First-principles data

HSE06 gives tetragonal LaVO4 a HSE06 BTE lattice thermal conductivity κL in the best-conducting direction at room temperature of 10.04 W/mK.
r2SCAN gives cation-ordered rock-salt Li3NbO4 a cell volume per atom of 9.2 Å³/atom. Experiment gives Li3NbO4 (I-43m) a volume of 9.30 Å³/atom (295 K, diffraction).
r2SCAN predicts that monoclinic ZrSi2O6 (space group No. 15) has a calculated minimum vertical gap between the valence and conduction bands of 5.67 eV.
r2SCAN gives cubic molybdenum platinum nitride (Mo3Pt2N) (space group No. 213) a middle principal plasma frequency normalised by the highest of 1, a planar-surface αs of 34 %, a daylight transmittance at a film thickness of 200 nm of 0.00 %, a negative of the ratio of the real to the imaginary part of the permittivity at 555 nm of 0.07, a reflectance (555 nm) of 65 % and a ΔR between polarizations at 555 nm of 0 points.
r2SCAN gives a (001)-oriented surface of tetragonal intermetallic Zr2Zn (space group No. 139) a surface energy σ of 1.61 J/m2.
r2SCAN+rVV10 gives monoclinic rubidium protactinium fluoride (Rb2PaF7) (space group No. 15) a modulus of elasticity in shear of 15 GPa and a modulus of elasticity of 41 GPa.
r2SCAN+rVV10 predicts that MgHgSi2P4 (space group I-4) has a mass per unit volume of 4.05 g cm⁻³, an energy relative to the most stable decomposition products of -2 meV/atom and an atomisation energy per atom of 3.63 eV atom⁻¹.
PBEsol gives tetragonal cobalt germanide (Co8Ge) (space group No. 139) a mass per unit volume of 9.46 g cm⁻³, an energy relative to the most stable decomposition products of 22 meV/atom and a DOS at the Fermi level of 0.99 per eV per atom.
r2SCAN0, of the electrons alone, at long wavelengths predicts that Ba2CrO5 (space group C2/m) has a birefringence Δn of 0.047 and an optical refractive index of 1.794.
HSE06 predicts that monoclinic Mg2Si2As3P (space group No. 5) has an E_f of -0.42 eV atom⁻¹.
r2SCAN predicts that monoclinic strontium aluminum tantalum oxide (SrAlTaO5) (space group No. 15) has a highest principal lattice thermal conductivity (LTC) at room temperature from an r2SCAN phonon BTE calculation of 5.85 W/mK.
r2SCAN's bands fitted to HSE06's (without spin-orbit coupling) gives rhombohedral Sr2SbBr (space group No. 166) (temperature: 900, bands: hse06, carriers: holes, doping: 19) a HSE06 energy gap Eg of the underlying band structure of 1.61 eV.
r2SCAN, for the best-conducting or the mean polarisation predicts that Ta6O (space group C2/m) (remark: above a zero of ε1 at 1.21 eV that is too damped to count) has a lowest plasmon excitation energy (polarization-averaged or polarized along the best-conducting direction) of 21.55 eV.
derived from AMSET without the carriers' screening of phonons (r2SCAN's bands fitted to HSE06's, with spin-orbit coupling), and from the phonons' Boltzmann equation (r2SCAN) predicts that ilmenite-type CdSnO3 has a peak n-type ZT at 900 K with the lattice thermal conductivity scaled from 300 K of 0.092.
PBEsol predicts that rhombohedral intermetallic Y2Ni3Ir (space group No. 166) has a cell volume per atom of 15.4 Å³/atom.
r2SCAN gives CsCl-type NiSi a middle principal plasma frequency normalised by the highest of 1, a planar-surface αs of 34 %, a daylight transmittance at a film thickness of 200 nm of 0.00 %, a negative of the ratio of the real to the imaginary part of the permittivity at 555 nm of 0.78, a reflectance (555 nm) of 67 % and a ΔR between polarizations at 555 nm of 0 points.